DFT results

Q: What does PBE0 give for RbCoF3 (Pm-3m, No. 221)?
A: The theoretical Eg^dir is 5.95 eV.

Q: What does RPBE give for 3R-CuInO2?
A: The theoretical Eg^dir is 0.52 eV.

Task: estimate the HSE06 hybrid DFT result for α-Li2O (on the r2SCAN structure).
Answer: theoretical Eg^dir 7.16 eV

Q: What does LC-ωPBE give for ZnSc2S4 thiospinel (on the r2SCAN structure)?
A: The theoretical Eg^dir is 6.27 eV.
Experimentally, it has an optical gap of 2.1 eV (spinel, optical absorption).

Task: estimate the CAM-B3LYP result for gamma-Ge3N4 (Fd-3m) (on the r2SCAN structure).
Answer: theoretical Eg^dir 6.49 eV

Q: What does vdW-DF-cx give for SrGeO3 (Pm-3m, No. 221)?
A: The theoretical Eg^dir is 0.99 eV.
In experiments on SrGeO3 (Pm-3m), the smallest direct gap is 3.5 eV (cubic perovskite).

Task: estimate the r2SCAN+D3 result for rhombohedral Bi2Se3 (R-3m, No. 166).
Answer: theoretical Eg^dir 0.65 eV
Measurements on it find an optical gap of 0.29 eV (295 K, onset of interband absorption in infrared transmittance).

Q: What does PBE0 give for Li2Mo2O5(SeO3)2 (Pmn21, No. 31)?
A: The theoretical Eg^dir is 4.58 eV.

Task: estimate the PBE0 result for spinel CoCr2O4.
Answer: theoretical Eg^dir 4.69 eV
As measured, it has a band gap of 2.5 eV (single crystal, 10 K, optical conductivity onset from reflectivity).

Q: What does B3LYP give for cubic Fe3O4?
A: The theoretical Eg^dir is 1.05 eV.

Task: estimate the G0W0@r2SCAN result for K2Sn2S5 (C2/c, No. 15) (on the r2SCAN+rVV10 structure).
Answer: theoretical Eg^dir 3.04 eV

Q: What does r2SCAN meta-GGA give for CsSbSe2 (P21/c, No. 14)?
A: The theoretical Eg^dir is 1.74 eV.